Computed values

compound; symmetry; experiment; functional; remark; result
tantalum metal; Pm-3n, No. 223; Ta (phase not stated): band gap = 0 eV (a metal, no gap); DFT-PBE; -; calculated electronic band gap 0.00 eV
yttrium tantalate; I-4m2, No. 119; YTaO4 (C2/c): highest zone-centre phonon = 825 cm⁻¹ (powder, Raman at room temperature); MACE-MPA-0+D3(BJ) (machine-learned potential); without LO-TO splitting; ω_max(Γ) 681 cm^-1